UH8C14O6 (C2/m): theory against experiment

Volume
- calculated, r2SCAN+rVV10: 11.11 Å³/atom
- experiment: 11.61 Å³/atom (293 K, diffraction)